Formula	Space group	Theory	Remark	Result	measured
Zn3As2 (zinc arsenide)	P4_2/nmc	vdW-DF-cx	-	a-axis length 8.308 angstrom; unit-cell parameter c 11.673 angstrom	a = 8.32, c = 11.76 Å (Zn3P2 type)
B2 ScAu	-	HSE06+D3	-	a-axis length 3.332 angstrom	a = 3.369 Å (experimental lattice constant quoted from earlier work)
rock-salt tantalum carbide	-	r2SCAN+D4	-	a-axis length 4.456 angstrom	a = 4.455 Å (face-centred cubic)
Ti2Ga	P6_3/mmc	vdW-DF2	-	a-axis length 4.608 angstrom; unit-cell parameter c 5.547 angstrom	a = 4.51, c = 5.5 Å (B8_2)
KPb2Cl5	P21/c	r2SCAN	it relaxed far from the starting structure	a-axis length 8.880 angstrom; b lattice parameter 7.989 angstrom; unit-cell parameter c 12.574 angstrom; lattice angle β 89.91 °	-
Ba3MgTa2O9 (barium magnesium tantalate)	P-3m1	vdW-DF3-opt2	-	a-axis length 5.776 angstrom; unit-cell parameter c 7.098 angstrom	a = 5.774, c = 7.094 Å (1:2 ordered hexagonal perovskite)
rock-salt NaCl	Fm-3m	MS2	-	a-axis length 5.587 angstrom	a = 5.63 Å (NaCl type, 298 K)
CaAlSiN3 (CASN)	Cc	r2SCANh	-	a-axis length 9.833 angstrom; b lattice parameter 5.638 angstrom; unit-cell parameter c 5.031 angstrom; lattice angle β 90.12 °	-
InBr (indium(I) bromide)	Cmcm	B3LYP	it relaxed far from the starting structure	a-axis length 4.808 angstrom; b lattice parameter 22.090 angstrom; unit-cell parameter c 4.787 angstrom	a = 4.46, b = 12.39, c = 4.73 Å (diffraction, on the paper's own axes)
CsSmGeSe4	P2_12_12_1	r2SCANh	-	a-axis length 6.798 angstrom; b lattice parameter 7.132 angstrom; unit-cell parameter c 18.538 angstrom	a = 6.707, b = 7.067, c = 18.334 Å (298 K, diffraction, on the paper's own axes)
LaNi	Cmcm	revPBE+D3	-	a-axis length 3.765 angstrom; b lattice parameter 10.547 angstrom; unit-cell parameter c 4.335 angstrom	a = 3.907, b = 10.81, c = 4.396 Å (on the paper's own axes)
cubic spinel germanium nitride	-	optB86b-vdW	-	a-axis length 8.270 angstrom	a = 8.213 Å (γ, spinel)
antifluorite sodium oxide	-	B3LYP	-	a-axis length 5.532 angstrom	a = 5.55 Å (fluorite, X-ray diffraction)
α-chromium	-	vdW-DF2	-	a-axis length 2.918 angstrom	a = 2.884 Å (bcc, 298 K)
K2EuGeSe5	P21/c	vdW-DF3-opt2	-	a-axis length 11.798 angstrom; b lattice parameter 9.885 angstrom; unit-cell parameter c 8.737 angstrom; lattice angle β 89.58 °	-
GdSi (gadolinium monosilicide)	Pnma	r2SCAN+D4	-	a-axis length 7.934 angstrom; b lattice parameter 3.860 angstrom; unit-cell parameter c 5.767 angstrom	a = 7.973, b = 3.858, c = 5.753 Å (diffraction, on the paper's own axes)
YB4 (yttrium tetraboride)	P4/mbm	vdW-DF2	-	a-axis length 7.155 angstrom; unit-cell parameter c 4.071 angstrom	a = 7.086, c = 4.012 Å (tetragonal)
minium (red lead)	-	HSEsol	-	a-axis length 8.809 angstrom; unit-cell parameter c 6.551 angstrom	a = 8.815, c = 6.565 Å (minium)
YAP (yttrium orthoaluminate)	-	PBE+D3	-	a-axis length 5.342 angstrom; b lattice parameter 7.391 angstrom; unit-cell parameter c 5.181 angstrom	a = 3.68 Å (perovskite, cubic or pseudocubic cell, on the paper's own axes)
monoclinic neodymium phosphate	-	LDA	-	a-axis length 6.322 angstrom; b lattice parameter 6.887 angstrom; unit-cell parameter c 8.036 angstrom; lattice angle β 126.27 °	b = 6.956 Å (powder X-ray diffraction, on the paper's own axes)
AgTaO3	R3c	revPBE	-	a-axis length 5.621 angstrom; unit-cell parameter c 14.008 angstrom	a = 5.528, c = 13.716 Å (diffraction)
antifluorite Rb2S	Fm-3m	MS2	-	a-axis length 7.713 angstrom	a = 7.65 Å
celestine (SrSO4)	Pnma	r2SCAN+rVV10	-	a-axis length 8.318 angstrom; b lattice parameter 5.306 angstrom; unit-cell parameter c 6.843 angstrom	a = 8.371, b = 5.355, c = 6.87 Å (diffraction, on the paper's own axes)
chalcopyrite cadmium silicon phosphide	-	r2SCAN0	-	a-axis length 5.675 angstrom; unit-cell parameter c 10.442 angstrom	a = 5.678, c = 10.431 Å (chalcopyrite, 298 K)